chalcopyrite AlAgTe2, external pressure of 8 GPa
functional: MN12-SX
computed band-gap energy: 2.3 eV
experiment: AlAgTe2 (I-42d) at ambient pressure: band gap 2.3 eV

Rb2SeO2F4 (I4/mmm)
functional: LDA
computed band-gap energy: 2.9 eV

AgIn2AsS2 (I-4m2)
functional: evGW0@r2SCAN
computed band-gap energy: 0.6 eV

Cd3MgSe4 (P-43m)
functional: GGA-PBEsol
computed band-gap energy: 1.0 eV

AlCuTa (P-62m)
functional: WC
computed band-gap energy: 0.0 eV

RbNaS (P42/mmc)
functional: HSE06
computed band-gap energy: 2.5 eV

MgSbO2F (P21/m)
functional: HSE06
computed band-gap energy: 4.4 eV

Cu2BrI (P42cm)
functional: B1WC
computed band-gap energy: 3.2 eV

PbGa2Br6 (R3), -1.5% equibiaxial strain in (0001)
functional: HSE06+D3
computed band-gap energy: 3.5 eV

GeS2 (I-42d), external pressure of 2 GPa
functional: evGW@r2SCAN
computed band-gap energy: 4.3 eV
experiment: GeS2 (phase not stated) at ambient pressure: band gap 3.4 eV

BaSbAsO6 (P312), at 8 GPa
functional: HSE06
computed band-gap energy: 5.4 eV

MgHfZnGa (Pmmm), +2.25% biaxial strain in the (010) plane, other dimensions held
functional: HSE06
computed band-gap energy: 0.0 eV

2H-WSe2, -0.5% [11-20] uniaxial strain
functional: HSE06+D3(BJ)
computed band-gap energy: 1.5 eV
experiment: unstrained WSe2 (2H, P63/mmc): band gap 1.2 eV (bulk, indirect)

cadmoselite (CdSe), biaxially strained by -1.5% in the (11-20) plane, cell otherwise fixed
functional: PBEsol+D3(BJ)
computed band-gap energy: 0.7 eV
experiment: unstrained CdSe (wurtzite, P63mc): band gap 1.73 eV

MgRh2NiC (P4/mmm), -2.4% biaxial strain in the (110) plane
functional: LDA
computed band-gap energy: 0.0 eV

GaCo4Y (F-43m), uniaxially strained by -3% along [001], zero transverse strain
functional: SCAN
computed band-gap energy: 0.0 eV